{"compound": "beta-Y2Si2O7", "space_group": "C2/m", "method": "PET-MAD-S 1.6 (machine-learned potential)", "atomic volume [Å³/atom]": 13.0, "expt.": "volume = 12.91 Å³/atom (100 K, diffraction)"}
{"compound": "Li6NBr3", "space_group": "Fm-3m", "method": "SevenNet-l3i5+D3(BJ) (machine-learned potential)", "atomic volume [Å³/atom]": 16.9, "expt.": "volume = 17.59 Å³/atom (diffraction)"}
{"compound": "GeTi2O6", "space_group": "C222", "method": "MACE-MPA-0 (machine-learned potential)", "atomic volume [Å³/atom]": 19.2}
{"compound": "NiPtTe2", "space_group": "R3m", "method": "optB88-vdW", "atomic volume [Å³/atom]": 22.1}
{"compound": "h-BN", "space_group": "P63/mmc", "system": "at 3 GPa", "method": "GFN1-xTB (tight binding)", "atomic volume [Å³/atom]": 8.1, "expt.": "BN (P63/mmc) at ambient pressure: volume = 9.04 Å³/atom (diffraction)"}
{"compound": "Cd2AsI", "space_group": "R3m", "system": "at 2 GPa", "method": "LDA", "atomic volume [Å³/atom]": 28.0}
{"compound": "TaBaO3", "space_group": "Pm-3m", "system": "-2% (001) biaxial strain", "method": "GGA-PBEsol", "atomic volume [Å³/atom]": 13.2}
{"compound": "Fe4SmGe2", "space_group": "Pnnm", "method": "GGA-PBE", "atomic volume [Å³/atom]": 15.2}
{"compound": "Hf3Si3N8", "space_group": "P-6", "method": "GGA-PBEsol", "atomic volume [Å³/atom]": 13.4}
{"compound": "ZrSn2SiGe4", "space_group": "Pm", "method": "GGA-PBEsol", "atomic volume [Å³/atom]": 26.7}
{"compound": "Ru4Ge3Sn", "space_group": "R3", "method": "MACE-MPA-0 (machine-learned potential)", "atomic volume [Å³/atom]": 15.4}
{"compound": "CsCl-type YMg", "method": "r²SCAN", "atomic volume [Å³/atom]": 27.7, "expt.": "volume = 27.65 Å³/atom (diffraction)"}